When γ-GaSe [R3m] is calculated with HSE06, the calculated energy band gap is 1.86 eV. As measured, it has a band gap of 2.0 eV.
When ZnHfO<sub>3</sub> [R-3c, No. 167] is calculated with PBE0, the calculated energy band gap is 5.94 eV.
When RbGdS<sub>4</sub> [P4/nbm, No. 125] is calculated with HSE06, the calculated energy band gap is 2.07 eV.
When SrCu<sub>2</sub>O<sub>2</sub> [I4<sub>1</sub>/amd, No. 141] is calculated with DD-r2SCANH with spin-orbit coupling, the calculated energy band gap is 3.53 eV. As measured, it has a band gap of 3.3 eV.